Calculated properties

MoRu2Ir2Al4 [P3m1, trigonal] by PET-OMat-S (machine-learned potential) (remark: without LO-TO splitting) -> top zone-centre optical mode 333 1/cm
B2 VRu by PBEsol (remark: without LO-TO splitting) -> top zone-centre optical mode 91 1/cm
AuAl [Fd-3m] by LDA (remark: without LO-TO splitting) -> top zone-centre optical mode 221 1/cm
MoS2, sheet, -1.6% uniaxial strain in its plane, at right angles to a shortest lattice vector by PBEsol (remark: without LO-TO splitting) -> top zone-centre optical mode 475 1/cm
rutile FeF2 [P42/mnm], +3.38% shear strain between [110] and [001] by PBE (remark: without LO-TO splitting) -> top zone-centre optical mode 460 1/cm [expt.: unstrained FeF2 (P42/mnm): highest zone-centre phonon = 494 cm⁻¹ (Raman)]
Mn7Co [Im-3m, cubic] by PET-OMat-S (machine-learned potential) (remark: without LO-TO splitting) -> top zone-centre optical mode 288 1/cm
CsCl-type AuMn by rVV10 (remark: not the ground state; without LO-TO splitting) -> top zone-centre optical mode 162 1/cm
GaInSb2 [P3m1] by PBE (remark: without LO-TO splitting) -> top zone-centre optical mode 214 1/cm
L10 CuAu [P4/mmm] by PET-MAD-S 1.6 (machine-learned potential) (remark: without LO-TO splitting) -> top zone-centre optical mode 184 1/cm
rock-salt YAs [Fm-3m], at 3 GPa by PBE (remark: without LO-TO splitting) -> top zone-centre optical mode 192 1/cm
CoPtNi6 [P4/mmm, tetragonal] by EAM (force field) (remark: without LO-TO splitting) -> top zone-centre optical mode 308 1/cm
Ca3ZnO4 [P-6m2, hexagonal] by MACE-MPA-0 (machine-learned potential) (remark: without LO-TO splitting) -> top zone-centre optical mode 522 1/cm
PtS (platinum(II) sulfide) [P42/mmc, tetragonal], +1% equibiaxial strain in (100) by PBEsol (remark: without LO-TO splitting) -> top zone-centre optical mode 463 1/cm
SnSiO4 [I-4, tetragonal], (110)-plane biaxial strain: +1%, cell clamped out of plane by PBEsol (remark: without LO-TO splitting) -> top zone-centre optical mode 939 1/cm
CdSiMoO6 [P312, trigonal], +3.6% uniaxial strain parallel to [1-100] by PBEsol (remark: without LO-TO splitting) -> top zone-centre optical mode 773 1/cm
Zn6S2Se3Te [P3m1] by PET-OMAD-S+D3(BJ) (machine-learned potential) (remark: without LO-TO splitting) -> top zone-centre optical mode 337 1/cm